First-principles data

## UK$_{2}$Br$_{6}$ in P$\bar{3}$1m
r2SCAN+rVV10 results
mean Bader basin volume (K): 22.1 Å³
mean Bader basin volume (U): 20.1 Å³
mean Bader basin volume (Br): 43.1 Å³

## Mg$_4$Ga$_2$N in #141
r2SCAN results
shear modulus: 62.1 GPa
Young's modulus: 146 GPa
Poisson ratio: 0.17
density: 3.69 g/cm³
hydrostatic bulk modulus: 73.8 GPa
universal anisotropy index: 0.13

## Ti$_2$Ta$_3$W in #2
r2SCAN results
remark: metallic, and in good metals electrons carry most of the heat
bulk over shear modulus: 2.62
longitudinal sound speed: 4.56 km/s
transverse sound speed: 2.29 km/s
mean sound speed: 2.57 km/s
Debye temperature: 296 K
minimum lattice thermal conductivity: 0.76 W/(m K)

## C30H22Co2N4O10 in P-1
HSE06 results
calculated band gap: 3.23 eV

## Pd$_{15}$Zn$_4$Bi in #123
r2SCAN results
interband ε2 (3 eV): 11
interband ε2 (5 eV): 5.4

## SrZn$_2$Al$_5$ in #71
r2SCAN results
remark: metallic, and in good metals electrons carry most of the heat
bulk over shear modulus: 1.69
longitudinal sound speed: 5.54 km/s
transverse sound speed: 3.19 km/s
mean sound speed: 3.54 km/s
Debye temperature: 394 K
minimum lattice thermal conductivity: 0.93 W/(m K)

## Mg$_2$Pd$_5$GeSi$_2$ in #127
r2SCAN results
formation energy: -0.55 eV/atom

## Sn$_2$GeTe$_3$ in #164
r2SCAN+rVV10 results
field gradient Vzz (Sn): -0.63 ×10²¹ V/m²
field gradient's asymmetry (Sn): 0.00
field gradient Vzz (Ge): -0.70 ×10²¹ V/m²
field gradient's asymmetry (Ge): 0.00
quadrupole coupling size (Ge): 3.31 MHz
highest NQR line (Ge): 0.551 MHz

## Rb$_4$AgZn$_3$F$_{12}$ in #229
r2SCAN results
nearest neighbours (Zn–F): 1.95 Å
nearest neighbours (Ag–F): 2.22 Å
nearest neighbours (Rb–F): 2.95 Å

## Ru$_4$AuAl$_5$ in #123
r2SCAN results
bulk modulus: 201 GPa

## CuAu$_2$ZnGa in #11
r2SCAN results
mean Bader basin volume (Cu): 12.1 Å³
mean Bader basin volume (Au): 19.6 Å³
mean Bader basin volume (Zn): 11.6 Å³
mean Bader basin volume (Ga): 13.3 Å³

## Ag8VS6 in Pmn21
r2SCAN results
volume: 20.0 Å³/atom

## NaRa$_3$RuO$_6$ in #167
r2SCAN results
volume: 17.1 Å³/atom

## ordered Hf$_{0.75}$Ti$_{0.25}$O$_2$ in #121
r2SCAN results
remark: elastically unstable
density: 9.04 g/cm³

## Mg9GaSn2 in P4/mmm
r2SCAN results
nearest neighbours (Mg–Ga): 3.05 Å
nearest neighbours (Mg–Mg): 3.05 Å
nearest neighbours (Mg–Sn): 3.12 Å

## Sr$_2$Pd$_6$GaP in #166
r2SCAN results
remark: metallic, and in good metals electrons carry most of the heat
bulk over shear modulus: 3.84
longitudinal sound speed: 4.16 km/s
transverse sound speed: 1.83 km/s
mean sound speed: 2.06 km/s
Debye temperature: 225 K
minimum lattice thermal conductivity: 0.58 W/(m K)

## neodymium manganite in #62
r2SCAN+U results
volume: 12.1 Å³/atom
measured: volume 11.95 Å³/atom (diffraction)

## C$_{18}$H$_{14}$N$_2$O$_4$Zn in #15
r2SCAN+rVV10 results
elastic constant (C44): 2.8 GPa
elastic constant (C55): 8.5 GPa
elastic constant (C66): 6.2 GPa
elastic constant (C15): 7.7 GPa
elastic constant (C25): 4.1 GPa
elastic constant (C35): 6.6 GPa

## Mg30MnVO32 in P4/mmm
r2SCAN+U results
other spins edge below the valence band top: 1.15 eV
other spins edge above the conduction band bottom: 0.04 eV

## MgFe$_4$(PO$_4$)$_4$ in #2
r2SCAN+U results
gap slope with pressure: 22.0 meV/GPa
calculated gap slope with log volume: -0.75 eV
calculated least direct gap slope with log volume: -0.70 eV
log moment slope with log volume: 0.01
hydrostatic bulk modulus: 33.9 GPa

## CsBeNpTe$_3$ in #11
r2SCAN+rVV10 results
formation energy: -1.06 eV/atom

## Ca$_3$AlSb$_3$ in #62
r2SCAN+rVV10 shifted to the HSE06 gap results
refractive index at 589 nm (along a): 4.09
refractive index at 589 nm (along b): 4.25
refractive index at 589 nm (along c): 4.57

## Sc$_2$RuZn in #225
r2SCAN results
states at the Fermi level: 0.50 per eV per atom

## Pd$_2$Pt$_3$Ga$_8$ in #65
r2SCAN results
mean Bader charge (Pd): -0.88 e
mean Bader charge (Pt): -1.07 e
mean Bader charge (Ga): 0.62 e